Calculated properties

Formula; Symmetry; Case; Functional; Remark; Result; experimental value
HfNi12Ga3; Im-3m; -; r²SCAN; -; bulk modulus B 201 GPa; -
Sm2Pd2Cd; P4/mbm; -; r²SCAN+rVV10; 4f moments left out; net magnetization 0.00 μB/atom; -
HfAsTe; Immm; -; r²SCAN+rVV10; -; bulk modulus B 93 GPa; -
CaV2O6; C2/m; -; r²SCAN; -; "high-frequency relative permittivity 3.74; frequency of the lowest-lying optic mode at the zone centre 113 cm⁻¹; max. Gamma-point phonon frequency (incl. LO/TO splitting) 1051 cm⁻¹"; -
cubic Laves phase HfCo2; -; -; r²SCAN; -; "maximum on-site magnetic moment 1.34 Bohr magnetons; μ_0M 0.58 T; absolute spin polarisation at the Fermi level 10 %; lowest energy among non-FM spin configurations, referenced to FM 71 meV per magnetic atom"; -
α-quartz-type aluminium orthophosphate; -; -; r²SCAN+rVV10; -; bulk modulus B 38 GPa; bulk modulus 36 GPa (berlinite, single crystal, isothermal, K' assumed 4, diamond anvil cell XRD)
La5Th3N8; R-3m; -; r²SCAN; -; ΔH_f -1.67 eV per atom; -
Y2Zn5Si; Cmcm; -; r²SCAN+rVV10; -; calculated bandgap energy 0.00 eV; -
LiAg3In; P2_1/m; -; r²SCAN; -; "crystallographic density D_x 8.41 g/cm³; energy relative to the most stable decomposition products 4 meV atom⁻¹; energy of cohesion 2.69 eV per atom; Fermi-level density of states 0.27 per eV per atom"; -
LuYO2(O2); Cm; (11-1)-oriented surface; r²SCAN+rVV10; -; "semi-local DFT electron affinity (EA) 1.51 eV; ionisation potential from a semi-local functional 5.84 eV"; -
CaZn2Sb2; P-3m1; -; r²SCAN+rVV10; -; calculated bandgap energy 0.15 eV; band gap 0.26 eV (polycrystal, thermal gap from the Seebeck maximum)
Tl2Cu2SnS4; Ibam; -; HSE06; -; calculated bandgap energy 1.03 eV; band gap 1.4 eV (powder)